| crystal | space group | system | method | remark | result | experiment |
|---|---|---|---|---|---|---|
| Li5MnPt6 | Immm, No. 71 | spins alternating (001) planes | hybrid DFT (HSE06) | - | density of states within about 0.4 eV of the Fermi level 0.253 states/eV per atom; largest spin moment on one atom 4.197 μB | - |
| Ti8CoZn3 | P4/mmm, No. 123 | +3% shear strain between [110] and [001] | BEEF-vdW | - | density of states within about 0.4 eV of the Fermi level 0.904 states/eV per atom; spin polarisation near the Fermi level -0.23 %; largest spin moment on one atom 0.615 μB | - |
| Cu2ZnPbTe4 | Aem2, No. 39 | - | vdW-DF2 | - | density of states within about 0.4 eV of the Fermi level 0.480 states/eV per atom | - |
| iron(II) oxide | I4/mmm, No. 139 | on the lattice of FeN | DFT (PBEsol) | - | density of states within about 0.4 eV of the Fermi level 1.512 states/eV per atom; largest spin moment on one atom 2.902 μB | FeO (Fm-3m): ordered moment = 4.03 μB (for Fe, for the composition Fe₀.₉₉O, at 8 K, by neutron diffraction, on a powder) |
| C24H12Cl4N4O2S8 | P-1, No. 2 | at 1 GPa | vdW-DF | - | density of states within about 0.4 eV of the Fermi level 0.077 states/eV per atom | - |
| TaWS2Te2 | P3m1, No. 156 | -1.2% biaxial strain in the (0001) plane | rev-vdW-DF2 | doubtful: the average over energy may be far from the value at the Fermi level itself, and can even change the other way | density of states within about 0.4 eV of the Fermi level 0.524 states/eV per atom | - |
| Ta6VCrMn8 | I4/mmm, No. 139 | - | DFT (LDA) | - | density of states within about 0.4 eV of the Fermi level 0.750 states/eV per atom | - |
| SnSi7C3Ge5 | R3m, No. 160 | +0.75% shear strain between [1-100] and [11-20] | DFT (r2SCAN) | - | density of states within about 0.4 eV of the Fermi level 0.087 states/eV per atom; energy relative to the unstrained cell 0.195 meV/atom; shear stress 0.455 GPa | - |
| NbMnAl | P63/mmc | spins alternating (11-20) planes | DFT (PBEsol) | - | density of states within about 0.4 eV of the Fermi level 0.831 states/eV per atom; largest spin moment on one atom 2.140 μB; energy relative to the ferromagnetic start 91.17 meV per Mn atom | - |
| Sr3RuFe2O9 | P-3m1, No. 164 | -1% biaxial strain in the (11-20) plane | DFT (PBEsol) | - | density of states within about 0.4 eV of the Fermi level 0.400 states/eV per atom; spin polarisation near the Fermi level 25.41 %; largest spin moment on one atom 2.740 μB; energy relative to the unstrained cell 2.478 meV/atom; mean in-plane stress, positive in tension -3.331 GPa | - |
| W3PtS6Se2 | P3m1, No. 156 | - | GFN1-xTB (tight binding) | - | density of states within about 0.4 eV of the Fermi level 0.462 states/eV per atom | - |
| Sr2Mg2SiGe | P21/m, No. 11 | - | LAK | - | density of states within about 0.4 eV of the Fermi level 0.068 states/eV per atom | - |